Calculated properties

Formula; Space group; Case; Functional; Remark; Result; experiment
monoclinic TaNa3SeS3; Cm, no. 8; -; DFT (r2SCAN); -; CBM effective mass 1.12 m₀; -
monoclinic Ti2HfSc3P6; C2/m, no. 12; -; DFT (PBEsol); -; lowest optical phonon frequency at Γ (imaginary shown as negative) 115.5 cm^-1; -
tetragonal ZnInTi2; P4/mmm, no. 123; -; PET-OMat-S (machine-learned potential); -; lowest optical phonon frequency at Γ (imaginary shown as negative) 102.0 cm^-1; -
Ga5P3As2; Imm2; on the lattice of In5P3As2; hybrid DFT (HSE06); -; calculated E_g (direct) 0.214 eV; GaP0.6As0.4 (alloy, F-43m): smallest direct gap = 2.16 eV (polycrystal, 1e+17 carriers per cm³, 300 K, electroreflectance)
tetragonal SnZn2SiN4; I-4, no. 82; ε_biax = +2% in the (001) plane, all other strains zero; DFT (PBEsol); -; total (electronic + ionic) dielectric constant 12.1; -
tetragonal Ru2TaSi; P4/mmm, no. 123; -; DFT (r2SCAN); -; V/N 14.0 Å³ per atom; -
monoclinic AuTa5; P2/m, no. 10; -; PET-OMat-S (machine-learned potential); -; V/N 18.1 Å³ per atom; -
tetragonal ZnIrMo; P4mm, no. 99; -; PET-OMAD-S (machine-learned potential); -; "polycrystalline shear modulus in the Voigt-Reuss-Hill approximation 101.7 GPa; Hill Young's modulus E_H 261.0 GPa; elastic constant C11 410.0 GPa; elastic constant C12 83.90 GPa; elastic constant C13 158.5 GPa; elastic constant C33 227.2 GPa"; -
α-SnS; Pnma, no. 62; +1% strain applied along the [001] axis; hybrid DFT (HSE06); -; calculated E_g (direct) 1.751 eV; unstrained SnS (orthorhombic puckered-layer (Pmcn), Pnma): smallest direct gap = 1.28 eV (300 K, polarized reflection/transmission)
orthorhombic AlScN2; Pmmn, no. 59; uniaxial ε_[100] = +3%, ε_⊥ = 0; AM05; -; "energy difference ΔE with respect to the unstrained lattice 13.27 meV atom⁻¹; uniaxial stress σ (positive in tension) 13.98 GPa"; -
alpha-cristobalite GeO2; P41212, no. 92; +2.25% strain applied along the [100] axis; DFT (PBEsol); -; calculated bandgap energy 3.36 eV; unstrained GeO2 (rutile, P42/mnm): band gap = 4.68 eV (10 K, optical absorption)
Pt4Pd3In; I4/mmm; -; SevenNet-0 (machine-learned potential); -; ΔH_f -0.23 eV per atom; -
triclinic AlGaIn2Sb3As; P1, no. 1; under biaxial strain of -1% in the (001) plane; DFT-LDA; -; calculated E_g (direct) 0.210 eV; -
BaMgPH; P63mc; -; DFT (r2SCAN); without LO-TO splitting; maximum zone-center phonon frequency (no LO-TO splitting) 1187 cm^-1; -
tetragonal Al8PdTi2; P4/mmm, no. 123; -; vdW-DF3-opt2; -; V/N 16.0 Å³ per atom; -
monoclinic SrSe3; Pc, no. 7; -; PET-OMAD-S (machine-learned potential); -; V/N 27.2 Å³ per atom; -